Computed values

thulium molybdenum silicide (Tm2Mo3Si4) [P2_1/c]
functional: r2SCAN
E_f: -0.72 eV/atom

manganese tin oxide (Mn2Sn3O8) [C2/m]
functional: r2SCAN+U
E_f: -1.92 eV/atom

titanium aluminum oxide (Ti6Al2O) [Fm-3m]
functional: r2SCAN
E_f: -0.91 eV/atom

4H-BaMnO3 [P6_3/mmc]
functional: r2SCAN+U
E_f: -2.53 eV/atom

BiGaGe2 [I-42d]
functional: r2SCAN+rVV10
E_f: 0.11 eV/atom

Ge2Te3 [P-31m]
functional: HSE06+D3
E_f: -0.04 eV/atom

Sc4Rh7Ge6 [Im-3m]
functional: r2SCAN
E_f: -0.98 eV/atom

Pb2PoTe [R-3m]
functional: r2SCAN+rVV10
E_f: -0.41 eV/atom

CFKO3Zn [P-6c2]
functional: r2SCAN+rVV10
E_f: -2.04 eV/atom

scandium aluminum nitride (Sc3AlN) [Pm-3m]
functional: r2SCAN
E_f: -1.20 eV/atom

HfCoGa5 intermetallic [P4/mmm]
functional: r2SCAN
E_f: -0.34 eV/atom

RuVO4 [Cmmm]
functional: r2SCAN
E_f: -1.88 eV/atom

silver tin chloride (Ag2SnCl6) [R-3]
functional: HSE06
E_f: -0.86 eV/atom

neodymium scandium telluride (NdScTe3) [Cmcm]
functional: r2SCAN+rVV10
E_f: -1.59 eV/atom

lanthanum indium carbide (La9In3C2) [P4/mmm]
functional: r2SCAN
E_f: -0.45 eV/atom

yttrium bismuth telluride (Y3BiTe3) [P2_1/m]
functional: r2SCAN+rVV10
E_f: -1.48 eV/atom

europium yttrium oxide (EuY2O4) [Fd-3m]
functional: r2SCAN
E_f: -3.61 eV/atom

gallium chromium oxide (GaCrO3) [R-3]
functional: r2SCAN
E_f: -2.24 eV/atom

magnesium tin oxide (Mg2Sn9O13) [C2/m]
functional: r2SCAN
E_f: -1.66 eV/atom

HfWSi [Pnma]
functional: r2SCAN
E_f: -0.65 eV/atom

wurtzite-stannite CdGeLi2S4
functional: r2SCANh
E_f: -1.03 eV/atom

S3SbSc [Pnma]
functional: r2SCAN
E_f: -1.25 eV/atom

rock-salt SSc [Fm-3m]
functional: PBEsol
E_f: -2.01 eV/atom
lab value: formation enthalpy -413 kJ/mol (powder, 298 K, mass-loss Knudsen effusion)

lead tantalum fluoride (PbTaF7) [P2_1/m]
functional: PBE0
E_f: -3.12 eV/atom

LaGa2 intermetallic [P6/mmm]
functional: PBEsol
E_f: -0.72 eV/atom
lab value: formation enthalpy -207 kJ/mol (298.15 K, liquid gallium solution calorimetry)

calcium ferrite-type Al2MgO4 [Pnma]
functional: r2SCAN
E_f: -3.18 eV/atom
lab value: Al2MgO4 (cubic, Fd-3m): formation enthalpy -2312.9 kJ/mol (298 K)

barium tantalum oxide (Ba4Ta2O9) [P6_3/m]
functional: r2SCAN
E_f: -3.24 eV/atom

titanium rhodium silicide (TiRhSi) [Pnma]
functional: r2SCAN
E_f: -1.03 eV/atom

AgTaWO6 [Ima2]
functional: r2SCAN+rVV10
E_f: -2.24 eV/atom

potassium lead indium oxide (K2PbIn2O6) [Cmcm]
functional: r2SCAN
E_f: -1.62 eV/atom

Ti3TaCo8 [R3m]
functional: r2SCAN
E_f: -0.18 eV/atom

As2CsTe4 [P-1]
functional: r2SCAN+rVV10
E_f: -0.27 eV/atom